- 4H-silicon carbide: HSE06+D3(BJ) computed band gap E_g 3.17 eV [experiment: band gap 3.26 eV (4H polytype)]
- Ni₆BSi₂ [No. 189], under uniaxial strain of +1.6% in the [0001] direction: r²SCAN computed band gap E_g 0.00 eV